{"formula": "In1 Sb1 Se1 Te2", "case": "atomically thin sheet, on the lattice of BiSbSeTe2", "xc": "HSEsol", "theoretical VBM–CBM gap [eV]": 1.06}
{"formula": "ZrMo2O8", "case": "sheet", "xc": "DFT-LDA", "theoretical VBM–CBM gap [eV]": 3.11}
{"formula": "monoclinic VPtTe4 (vanadium platinum telluride)", "sg": "P2/m, No. 10", "case": "+3% biaxial strain in the (100) plane", "xc": "LDA (VWN)", "theoretical VBM–CBM gap [eV]": 0.00}
{"formula": "orthorhombic S1 Se2 Te1 Zn4", "sg": "Pmm2, No. 25", "case": "+2% uniaxial strain along [100], other dimensions held", "xc": "vdW-DF-cx", "theoretical VBM–CBM gap [eV]": 1.08}
{"formula": "orthorhombic Hf2NbTi5Si8 (hafnium niobium titanium silicide)", "sg": "Pmm2, No. 25", "xc": "vdW-DF-cx", "theoretical VBM–CBM gap [eV]": 0.00}
{"formula": "cubic SrF2", "sg": "Fm-3m", "xc": "HSE", "theoretical VBM–CBM gap [eV]": 8.80}
{"formula": "tetragonal As4 Ga5 P1", "sg": "I-4, No. 82", "case": "+0.75% biaxial strain in the (001) plane", "xc": "PBE+D3(BJ)", "theoretical VBM–CBM gap [eV]": 0.36, "experimental value": "unstrained As4 Ga5 P1 (alloy, F-43m): band gap = 1.62 eV (300 K)"}
{"formula": "trigonal Ga1 In3 S1 Se3", "sg": "P3m1, No. 156", "xc": "r²SCAN+D3(BJ)", "theoretical VBM–CBM gap [eV]": 0.80}